Compound  Symmetry  System  experiment  Theory  Result
SnPt2Sb(001) surface  Pmmn  -  -  RPBE  ΔE_H (RPBE) -0.01 eV
Mg8Hg3SnTe12  Cm  -  -  HSEsol  cell volume per atom 33.8 Å³ per atom
Rh2ZrSn  I4/mmm  (111) surface  -  r2SCAN meta-GGA  surface energy 1.67 J m-2
Ni12Ti3Sc  P-6m2  -  -  r2SCAN meta-GGA  modulus of rigidity (G) 92 GPa; elastic modulus 239 GPa
ThPb2O4  I4/mmm  -  -  r2SCAN meta-GGA  DOS effective mass of electrons mde 0.35 m_0; hole density-of-states effective mass 2.79 m_0; average hole effective mass (r2SCAN) 1.07 m_0; smallest vertical gap to the next band up among states near the conduction band edge 2.58 eV; lightest principal electron mass 0.31 m_0; electron effective mass in the heaviest direction 0.44 m_0
Rh2BaSe4  P21/m  -  -  HSE06 hybrid DFT  calculated VBM–CBM gap 1.74 eV
ErPt4In  F-43m  -  -  r2SCAN meta-GGA  cell volume per atom 18.0 Å³ per atom
HfNiS2  P3m1  -  -  r2SCAN meta-GGA  bulk modulus B0 124 GPa
Pt3OsSb3As3Te2  R3  -  -  r2SCAN+rVV10  enthalpy of formation -0.34 eV atom⁻¹
AgYTe2  P-421m  neutral Te vacancy, Te-rich conditions  -  r2SCAN+rVV10  ΔEf 3.09 eV
fluorite-type praseodymium dihydride  -  nonmagnetic calculation  PrH2 (Fm-3m): volume 13.99 Å³/atom (diffraction)  r2SCAN meta-GGA  cell volume per atom 14.3 Å³ per atom
CuBe3AlO5  R3m  -  -  DD-r2SCANH with spin-orbit coupling  calculated VBM–CBM gap 4.62 eV
Sn9Cd11Li18SbHS39  P1  -  -  r2SCAN meta-GGA  cell volume per atom 23.1 Å³ per atom
LaCo3Ga4  P4/mmm  (100) surface  -  r2SCAN meta-GGA  surface energy 1.30 J m-2
RuNiLa  Imma  -  -  r2SCAN meta-GGA  ρ 9.42 g cm⁻³; decomposition energy (negative if stable) -10 meV per atom; cohesive energy 5.20 eV atom⁻¹; density of states at the Fermi energy 0.69 per eV per atom
CoFe4As4  Cm  -  -  r2SCAN meta-GGA  largest site-resolved magnetic moment 2.99 Bohr magnetons; μ0M 0.92 T; magnitude of the spin polarization at the Fermi level 14 %; ferromagnetic stabilization energy relative to the lowest competing magnetic order 10.9 meV per magnetic atom
Ag12Cd5Sn5TcSiTe12Se12  C2  -  -  r2SCAN+rVV10  cell volume per atom 29.8 Å³ per atom
YBa7F17  F-43m  -  -  HSE06 hybrid DFT  calculated VBM–CBM gap 8.24 eV
Be2BaAs2(110) surface  I4/mcm  -  -  r2SCAN+rVV10  surface energy 0.73 J m-2
TaNaSeS  P63mc  -  -  r2SCAN+rVV10  bulk modulus B0 83 GPa
AuAgPt4(0001) surface  P3m1  alt. termination  -  r2SCAN meta-GGA  surface energy 1.11 J m-2
Al2ScCu2KSi2O12  P-1  -  -  r2SCAN+U  cell volume per atom 12.5 Å³ per atom
MoTe2OF5  P-1  -  -  DD-r2SCANH with spin-orbit coupling  calculated VBM–CBM gap 2.54 eV
sodium bismuth disulfide  C2/m  -  NaBiS2 (alloy, Fm-3m): band gap 1.4 eV (nanostructure, optical absorption)  HSE06 with spin-orbit coupling  calculated VBM–CBM gap 0.63 eV